Calculations on Mg4S2I3Br in Cm with GW (G₀W₀@r2SCAN) yield a calculated electronic band gap of 4.31 eV.

With mBEEF, we obtain for BaAg2GeS3Se in P21 (-3% biaxial strain in the (100) plane, other dimensions held) a calculated electronic band gap of 1.05 eV.

Calculations on Na4Si3Ge in Pmm2 (+1% biaxial strain in the (010) plane) with hybrid DFT (HSE06) yield a calculated electronic band gap of 0.00 eV.

Calculations on AuPd2CuSn2 in P3m1 (+0.5% uniaxial strain along [1-100]) with r2SCAN+D3(BJ)+SOC yield a calculated electronic band gap of 0.00 eV.

Calculations on CIN in P4/nmm with HSE06+D3 yield a calculated electronic band gap of 5.60 eV.

With r2SCAN+rVV10, we obtain for Zr4Pt2NiPd in Pm a calculated electronic band gap of 0.00 eV.

Calculations on C4Cl3CoO4Si in R3 with PBEsol+DMFT yield a calculated electronic band gap of 3.84 eV.

Calculations on Li2TlNbO4 in I-42m with MS-PBEl yield a calculated electronic band gap of 3.55 eV.

Calculations on MnCr2Co3 in C2/m with DFT-PBEsol yield a calculated electronic band gap of 0.00 eV.

Calculations on BiInS3 in Cmc21 with rev-vdW-DF2 yield a calculated electronic band gap of 1.53 eV. In the lab, BiInS3 (Pnma) shows a band gap of 1.3 eV (film, 500 nm, optical absorption).

Calculations on double perovskite NaLa2TaO6 (-1% biaxial strain in the (001) plane) with hybrid DFT (HSE06) yield a calculated electronic band gap of 5.76 eV.

With HISS+SOC, we obtain for HfPo in F-43m a calculated electronic band gap of 0.00 eV.

With HSE12s, we obtain for WPt4Cu3 in I4/mmm a calculated electronic band gap of 0.00 eV.

Calculations on Ba4Au2SbP in P2/m with WC yield a calculated electronic band gap of 0.30 eV.

With M08-SO, we obtain for zinc-blende beryllium telluride (+2.4% uniaxial strain along [110], other dimensions held) a calculated electronic band gap of 4.19 eV. Measurements on unstrained BeTe (F-43m) find a band gap of 2.8 eV.

With HSEsol, we obtain for Co2Ag3Al3 in P4/mmm (at 5 GPa) a calculated electronic band gap of 0.00 eV.